Calculated properties

DFT-PBEsol gives UCuAs2 (P4/nmm) a lattice constant a of 3.905 Å, a unit cell dimension c of 9.324 Å, a volumetric mass density of 10.54 g/cm3, an average nearest-neighbor distance of 2.667 Å, a shortest As nearest-neighbour distance of 2.501 Å and a longest As–X distance (X = first-shell neighbor) of 2.941 Å. In experiments on it, the density is 10.04 g/cm³ (tetragonal).
DFT-HSE06 predicts that Rb2KAu3Bi2 (R-3m, No. 166) has a lattice constant a of 6.566 Å, a unit cell dimension c of 22.37 Å, a volumetric mass density of 7.269 g/cm3, an average nearest-neighbor distance of 3.142 Å, a shortest Rb nearest-neighbour distance of 3.591 Å and a longest Rb–X distance (X = first-shell neighbor) of 4.255 Å.
DFT-HSE06 gives SrCa2Te3 (C2/m, No. 12) (Immm ordered phase) a lattice constant a of 4.583 Å, a b-axis length of 6.506 Å, a unit cell dimension c of 13.76 Å, a volumetric mass density of 4.456 g/cm3 and an average nearest-neighbor distance of 3.204 Å.
DFT-r2SCAN predicts that NbWGe2Si2 (C2/m, No. 12) (at p = 5 GPa) has a lattice constant a of 8.701 Å, a b-axis length of 3.268 Å, a unit cell dimension c of 6.553 Å, a volumetric mass density of 9.179 g/cm3, an average nearest-neighbor distance of 2.648 Å and a shortest Nb nearest-neighbour distance of 2.700 Å.
DFT-HSE06 predicts that Cs2AuBi (Cmcm, No. 63) (biaxial ε∥ = -1.5%, (100) plane) has a lattice constant a of 12.04 Å, a b-axis length of 7.987 Å, a unit cell dimension c of 7.382 Å, a volumetric mass density of 6.287 g/cm3, an average nearest-neighbor distance of 3.215 Å and a shortest Bi nearest-neighbour distance of 2.741 Å.
DFT-r2SCAN gives LaScAl2O6 (P4/mmm, No. 123) a lattice constant a of 5.242 Å, a unit cell dimension c of 3.685 Å, a volumetric mass density of 5.473 g/cm3, an average nearest-neighbor distance of 1.998 Å, a shortest Sc nearest-neighbour distance of 2.575 Å and a longest Sc–X distance (X = first-shell neighbor) of 2.621 Å.
DFT-r2SCAN gives Sr2Cu2O5 (Pbam, No. 55) a lattice constant a of 5.478 Å, a b-axis length of 10.88 Å, a unit cell dimension c of 3.703 Å, a volumetric mass density of 5.750 g/cm3, an average nearest-neighbor distance of 2.022 Å and a shortest O nearest-neighbour distance of 1.839 Å. As measured, it has a = 5.424, b = 10.837, c = 3.731 Å (powder X-ray diffraction, on the paper's own axes).
DFT-r2SCAN predicts that InGa3Al2N6 (C222, No. 21) (biaxial ε∥ = -2%, (001) plane) has a lattice constant a of 4.448 Å, a b-axis length of 13.33 Å, a unit cell dimension c of 4.634 Å, a volumetric mass density of 5.583 g/cm3, an average nearest-neighbor distance of 1.922 Å and a shortest N nearest-neighbour distance of 1.888 Å.
DFT-PBEsol gives WTi2O6 (C2, No. 5) a lattice constant a of 10.01 Å, a b-axis length of 5.723 Å, a unit cell dimension c of 6.522 Å, a volumetric mass density of 3.337 g/cm3, an average nearest-neighbor distance of 1.821 Å and an interaxial angle β in the conventional cell of 90.09 degrees.
r2SCAN+rVV10 predicts that C6H8Cl2N2Pd (P2/c, No. 13) (biaxial ε∥ = +2%, (010) plane) has a lattice constant a of 7.070 Å, a b-axis length of 10.33 Å, a unit cell dimension c of 6.699 Å, a volumetric mass density of 2.158 g/cm3, an average nearest-neighbor distance of 1.278 Å and a shortest N nearest-neighbour distance of 1.024 Å. When C6H8Cl2N2Pd (P2/c) is measured, a = 7.073, b = 10.408, c = 6.702 Å (single crystal, 296 K, single-crystal X-ray diffraction, on the paper's own axes).
DFT-r2SCAN predicts that Y2Ag (P-62m, No. 189) (at p = 1 GPa) has a lattice constant a of 7.539 Å, a unit cell dimension c of 4.953 Å, a volumetric mass density of 5.837 g/cm3, an average nearest-neighbor distance of 2.921 Å, a shortest Y nearest-neighbour distance of 2.815 Å and a longest Y–X distance (X = first-shell neighbor) of 3.967 Å.
DFT-r2SCAN predicts that Sr2SnO4 (P2_1/c, No. 14) (uniaxially strained by +1.6% along [010]) has a lattice constant a of 6.112 Å, a b-axis length of 7.602 Å, a unit cell dimension c of 11.05 Å, a volumetric mass density of 5.103 g/cm3, an average nearest-neighbor distance of 2.114 Å and a shortest O nearest-neighbour distance of 1.945 Å.
HSE06+D3 gives PF3 (Ama2) (remark: doubtful: two programs disagree under rev-vdW-DF2) a lattice constant a of 8.023 Å, a b-axis length of 8.137 Å and a unit cell dimension c of 4.472 Å.
DFT-PBEsol predicts that RhCo2Ni (Pmm2) (+1.5% biaxial strain in the (001) plane) has a lattice constant a of 2.589 Å, a b-axis length of 4.122 Å, a unit cell dimension c of 4.335 Å, a volumetric mass density of 10.03 g/cm3, an average nearest-neighbor distance of 2.485 Å and a shortest Co nearest-neighbour distance of 2.457 Å.
DFT-r2SCAN gives FeSi-type CrSi (biaxial ε∥ = -1.5%, (111) plane) a lattice constant a of 4.528 Å, a volumetric mass density of 5.731 g/cm3, an average nearest-neighbor distance of 2.272 Å, a shortest Cr nearest-neighbour distance of 2.264 Å, a longest Cr–X distance (X = first-shell neighbor) of 2.825 Å and an εzz (z normal to the (111) plane) of 1.033 %. In experiments on unstrained CrSi (B20 (FeSi type), P213), a = 4.629 Å (X-ray diffraction). In experiments on unstrained CrSi (cubic, P213), the density is 5.43 g/cm³ (theoretical density).
DFT-r2SCAN predicts that Hf5TiRh8In2 (P2/m, No. 10) (biaxial ε∥ = +1.2%, (100) plane) has a lattice constant a of 7.872 Å, a b-axis length of 4.563 Å, a unit cell dimension c of 8.149 Å, a volumetric mass density of 12.13 g/cm3, an average nearest-neighbor distance of 2.672 Å and a shortest In nearest-neighbour distance of 2.774 Å.
r2SCAN+rVV10 predicts that ZrTiSe3Te (Cm, No. 8) (at p = 1.5 GPa) has a lattice constant a of 13.81 Å, a b-axis length of 3.697 Å, a unit cell dimension c of 6.416 Å, a volumetric mass density of 5.737 g/cm3, an average nearest-neighbor distance of 2.615 Å and a shortest Se nearest-neighbour distance of 2.549 Å.
DFT-r2SCAN gives Rh (R-3m, No. 166) a lattice constant a of 2.694 Å, a unit cell dimension c of 19.77 Å, a volumetric mass density of 12.38 g/cm3, an average nearest-neighbor distance of 2.681 Å, a shortest Rh nearest-neighbour distance of 2.681 Å and a longest Rh–X distance (X = first-shell neighbor) of 2.711 Å. As measured, Rh (fcc, Fm-3m) has a density of 12.4 g/cm³ (293 K).
DFT-r2SCAN predicts that Ge5Si10C (P3m1, No. 156) has a lattice constant a of 3.803 Å, a unit cell dimension c of 25.18 Å, a volumetric mass density of 3.453 g/cm3, an average nearest-neighbor distance of 2.293 Å, a shortest Si nearest-neighbour distance of 1.926 Å and a longest Si–X distance (X = first-shell neighbor) of 2.419 Å.
DFT-HSE06 predicts that Cd5Be3S7Te (Cm, No. 8) (uniaxially strained by -3% along [010]) has a lattice constant a of 14.01 Å, a b-axis length of 7.580 Å, a unit cell dimension c of 6.442 Å, a volumetric mass density of 4.570 g/cm3, an average nearest-neighbor distance of 2.267 Å and a shortest Be nearest-neighbour distance of 2.059 Å.
DFT-r2SCAN predicts that Ba5SrLa2In8 (I4/mmm) has a lattice constant a of 5.885 Å, a unit cell dimension c of 33.29 Å, a volumetric mass density of 5.675 g/cm3 and an average nearest-neighbor distance of 3.539 Å.
DFT-r2SCAN predicts that SNAS (Sr3Al3Si2NbO14) has a lattice constant a of 8.233 Å, a unit cell dimension c of 5.014 Å, a volumetric mass density of 4.044 g/cm3 and an average nearest-neighbor distance of 1.810 Å.
DFT-r2SCAN predicts that MgScTi4Ni6 (I4/mmm, No. 139) (uniaxially strained by -2.4% along [110]) has a lattice constant a of 4.253 Å, a unit cell dimension c of 18.48 Å, a volumetric mass density of 6.095 g/cm3, an average nearest-neighbor distance of 2.545 Å, a shortest Ni nearest-neighbour distance of 2.459 Å and a longest Ni–X distance (X = first-shell neighbor) of 3.064 Å.
DFT-r2SCAN predicts that K2BaMnV2O8 (P-3m1) has a lattice constant a of 5.695 Å, a unit cell dimension c of 7.358 Å, a volumetric mass density of 4.020 g/cm3, an average nearest-neighbor distance of 1.946 Å, a shortest V nearest-neighbour distance of 1.681 Å and a longest V–X distance (X = first-shell neighbor) of 1.732 Å. In the lab, it shows a = 5.734, c = 7.386 Å (293 K, diffraction).